Computed values

compound, space group, theory, result, expt.
L21 Pd2ZrSn, -, PBEsol, a-axis lattice constant 6.546 Å, "a = 6.561 Å (cubic MnCu2Al-type full Heusler, 300 K, powder XRD)"
Sr2Si5N8, Pmn2_1, HSE06, a-axis lattice constant 5.697 Å; cell parameter along the b axis 6.828 Å; c 9.319 Å, -